DFT results

According to M06-SX, monoclinic HgAg2SiSe2Te2 (space group Pm) (-3.6% uniaxial strain along [001]) has a calculated smallest direct gap of 0.681 eV.
According to HSE06+D3, monoclinic C8H6Se2 (space group P21/c) (at 4 GPa) has a calculated smallest direct gap of 3.202 eV and a hole mass (harmonic mean over directions) of 1.518 m_e.
According to DFT (PBEsol), monoclinic SnTa2O6 (space group C2/m) (-1.6% biaxial strain in the (001) plane) has a volume of 14 Å³/atom. Measurements on unstrained SnTa2O6 (Cc) find a volume of 12.85 Å³/atom (diffraction).
According to RS-DDH, monoclinic CdSr2O2I2 (space group C2/m) (on the lattice of Sr2ZnO2I2) has a calculated band gap of 4.8 eV.
According to PET-OMat-S (machine-learned potential), trigonal Zn3Hg2Pb3S8 (space group P3m1) (remark: without LO-TO splitting) has a top optical phonon of 298 cm-1.
According to DFT-LDA, Pb4HgSeTe4 (space group I4mm) has a density of states within about 0.2 eV of the Fermi level of 0.316 states/eV per atom.
According to MACE-MPA-0 (machine-learned potential), tetragonal NiPd4Fe4 (space group I4/mmm) has an elastic constant C44 of 97.33 GPa, a Poisson's ratio (Hill average) of 0.330, a longitudinal speed of sound in a polycrystal of 5.042 km/s, a transverse speed of sound in a polycrystal of 2.540 km/s and an elastic Debye temperature of 354.7 K.
According to HSE06 hybrid DFT, PtPdV6Si4 (space group Pm) (-2% uniaxial strain along [010]) has a volume of 13 Å³/atom.
According to EV93, rhombohedral Zn2HgS2Se (space group R3m) has a mean electron mass of 0.13 m_e.
According to PET-OMat-S (machine-learned potential), tetragonal FeTaTi2 (space group I4/mmm) has a volume of 15 Å³/atom.
According to r2SCAN meta-GGA, cubic IrNbSr2O6 (space group Fm-3m) has a Poisson's ratio (Hill average) of 0.319, a longitudinal speed of sound in a polycrystal of 6.458 km/s, a transverse speed of sound in a polycrystal of 3.328 km/s and an elastic Debye temperature of 474.6 K.
At the HSE06 hybrid DFT level, monoclinic Y5O7 (space group C2/m) shows a density of states within about 0.4 eV of the Fermi level of 0.096 states/eV per atom.
According to r2SCAN meta-GGA, Co2SiGe (space group Cm) (+0.8% uniaxial strain along [001]) has a longest distance from Si to its first shell of neighbours of 2.828 Å and a mean transverse strain of -0.249 %.
At the GLLB-SC level, Cd2Zn2TeS3 (space group Cm) shows a mean electron mass of 0.15 m_e.
At the DFT (PBEsol) level, double perovskite AuAgCs2Cl6 (space group I4/mmm) (+1.6% uniaxial strain along [001]) (remark: doubtful) shows a mean electronic relative permittivity of 9.514 and a long-wavelength refractive index (mean over directions) of 3.084.
At the LDA (VWN) level, Pb2SnNb3O9 (space group Cmmm) shows a calculated band gap of 0.0 eV.
According to PET-MAD-S 1.6 (machine-learned potential), hexagonal ZrHfN2 (space group P-6m2) (started as P3m1) has a volume of 12 Å³/atom.
At the HSE06+D3(BJ) level, monoclinic C3H5AuFN (space group P21/m) (remark: doubtful) shows a mean electron mass of 1.58 m_e.
According to DFT (PBEsol), rhombohedral CrLi3O3H3 (space group R3) (remark: doubtful) has a mean electron mass of 4.74 m_e.
At the HSEsol level, orthorhombic MnYC2 (space group Cmcm) (spins up-up-down-down) (remark: doubtful: it includes the strain energy of another functional's geometry) shows an energy relative to the parallel start of 142.1 meV per Mn atom.
According to TASK, Sr5Bi2OTe (space group P4/mmm) has a hole mass (harmonic mean over directions) of 0.298 m_e.
At the r2SCAN meta-GGA level, tetragonal AgPd2Cr (space group P4/mmm) (at 4 GPa) shows a volume of 15 Å³/atom.
At the optB88-vdW level, orthorhombic ZnAu2MgBa (space group F222) (F222 order) (remark: doubtful: it includes the strain energy of another functional's geometry) shows an energy of formation of -0.6 eV/atom.
According to r2SCAN meta-GGA, trigonal Cd3Mg3Se2Te4 (space group P3m1) has a calculated band gap of 1.5 eV.
According to r2SCAN meta-GGA, monoclinic NbTiSi4 (space group C2/m) (+1.5% biaxial strain in the (001) plane) has a volume of 15 Å³/atom.
At the rMS-RPBEl level, monoclinic Au2PtLa (space group C2/c) (at 3 GPa) shows a volume of 21 Å³/atom.
According to MACE-MPA-0 (machine-learned potential), Sr2TiIrO6 (space group C2/m) has a volume of 13 Å³/atom.
At the r2SCAN meta-GGA level, orthorhombic silver dicyanamide (AgC2N3) (space group Pnma) (at 4 GPa) shows a lattice constant a of 16.01 Å, a lattice constant b of 3.234 Å, a lattice constant c of 5.791 Å, a density of 3.853 g/cm³, a mean distance to the nearest neighbour of 1.342 Å and a shortest distance from C to its first shell of neighbours of 1.170 Å. In experiments on AgC2N3 (Pnma), a = 16.133, b = 3.612, c = 5.983 Å (diffraction, on the paper's own axes).
According to DFT (PBEsol), rhombohedral SrB2S4 (space group R-3) (+1% biaxial strain in the (0001) plane) has a mean electron mass of 1.22 m_e.
At the SOGGA level, Ru6CoNi3 (space group P4mm) (on the lattice of Fe6CoNi3) shows a density of states within about 0.2 eV of the Fermi level of 1.157 states/eV per atom and a largest spin moment on one atom of 0.000 μB.
At the DFT-LDA level, orthorhombic Pd4PtFe5 (space group Cmmm) shows a net moment of 1.6 μB/atom.
At the DFT (PBEsol) level, cubic In3S4 (space group Fd-3m) (+2% biaxial strain in the (001) plane) shows a density of states within about 0.4 eV of the Fermi level of 0.329 states/eV per atom and a mean in-plane stress, positive in tension of 0.797 GPa.